First-principles data

Task: estimate the DFT (r2SCAN) result for Al₂Ga₂AsN₃ [P3m1].
Answer: ΔEf -0.82 eV per atom

Task: estimate the LAK result for SrCa2AuN [P4/mmm].
Answer: ΔEf -0.77 eV per atom

Task: estimate the HSEsol result for Hf3ZrO8 [C2/m].
Answer: computed band gap Eg 5.28 eV

Task: estimate the DFT-PBEsol result for MoW₃Si₈ [P4/mmm].
Answer: volume per atom 13.3 Å^3/atom

Task: estimate the PET-OMat-S (machine-learned potential) result for Sn₄PtIr [P4/mmm] (remark: without LO-TO splitting).
Answer: top zone-centre optical mode 163 1/cm

Q: What does DFT-PBEsol give for Cd₄SSeTe₂ [P4̄2m] (+2.25% shear strain between [001] and [100]) (remark: without LO-TO splitting)?
A: The top zone-centre optical mode is 242 1/cm.

Task: estimate the PET-MAD-S 1.6 (machine-learned potential) result for PdSr₂Ge [Amm2].
Answer: ΔEf -0.70 eV per atom

Task: estimate the DFT-PBEsol result for hexagonal LiO [P63/mmc].
Answer: volume per atom 8.0 Å^3/atom
In experiments on LiO (P63/mmc), the volume is 8.47 Å³/atom (diffraction).

Q: What does hybrid DFT (HSE06) give for Ba₂NF [R3̄m] (at 2 GPa)?
A: The computed band gap Eg is 1.83 eV.

Task: estimate the MACE-MPA-0 (machine-learned potential) result for corundum-type titanium(III) oxide [R3̄c].
Answer: ΔEf -3.03 eV per atom
Experimentally, it has a formation enthalpy of -1500 kJ/mol (298 K).

Task: estimate the hybrid DFT (HSE06) result for gadolinium vanadate (GdVO₄) [P4/nbm] (-1% uniaxial strain along [110]).
Answer: volume per atom 12.0 Å^3/atom
Experimentally, unstrained GdVO4 (I41/amd) has a volume of 13.63 Å³/atom (diffraction).

Q: What does r2SCAN+rVV10+SOC give for SrCaNBr [P-3m1]?
A: The computed band gap Eg is 2.39 eV.

Task: estimate the PET-OMat-S (machine-learned potential) result for MoBaSe₄ [I4₁/a] (remark: without LO-TO splitting).
Answer: top zone-centre optical mode 345 1/cm

Task: estimate the hybrid DFT (HSE06) result for ZnHgBe₂Se₄ [Cm].
Answer: minimum optical phonon frequency ω_min at the Γ point (imaginary modes negative) 33.52 1/cm

Q: What does r2SCAN+D3(BJ) give for CSe2 [R-3c]?
A: The volume per atom is 29.4 Å^3/atom.

Q: What does GFN1-xTB (tight binding) give for diamond (carbon) (+3% biaxial strain in the (110) plane)?
A: The volume per atom is 5.9 Å^3/atom.
When unstrained C (Fd-3m) is measured, the volume is 5.67 Å³/atom (303 K, diffraction).

Q: What does DFT-PBEsol give for Mg₅BaP₄ [P3̄m1]?
A: The minimum optical phonon frequency ω_min at the Γ point (imaginary modes negative) is 74.72 1/cm, the average high-frequency dielectric constant is 9.165 and the isotropically averaged refractive index n(λ → ∞) is 3.027.

Q: What does DFT (r2SCAN) give for Cd2Hg2ZnSe5 [R3m]?
A: The volume per atom is 27.9 Å^3/atom.

Q: What does HISS give for HfZr2S2Se4 [P3m1] (at 1.5 GPa)?
A: The computed band gap Eg is 1.21 eV.

Task: estimate the r2SCAN+D3(BJ) result for H₂AlCl₅ [P1].
Answer: minimum optical phonon frequency ω_min at the Γ point (imaginary modes negative) 46.14 1/cm

Q: What does r2SCAN-L give for Ni₃RuLu₂ [R3̄m]?
A: The average DOS within approximately ±0.2 eV of the Fermi level is 0.945 states/eV per atom.

Q: What does r2SCAN+SOC give for Pd₂Cu₂Co [P3m1] (at 16 GPa)?
A: The magnetic moment per atom is 0.47 μ_B/atom.

Q: What does optB88-vdW give for quartz (silica) [P3₂21] (-2% biaxial strain in the (0001) plane)?
A: The computed band gap Eg is 5.98 eV.
Experimentally, unstrained SiO2 (α-quartz, P3121) has a band gap of 8.9 eV.

Task: estimate the DFT-PBEsol result for AgScSe₂ [P3m1].
Answer: conduction-band effective mass 0.77 mₑ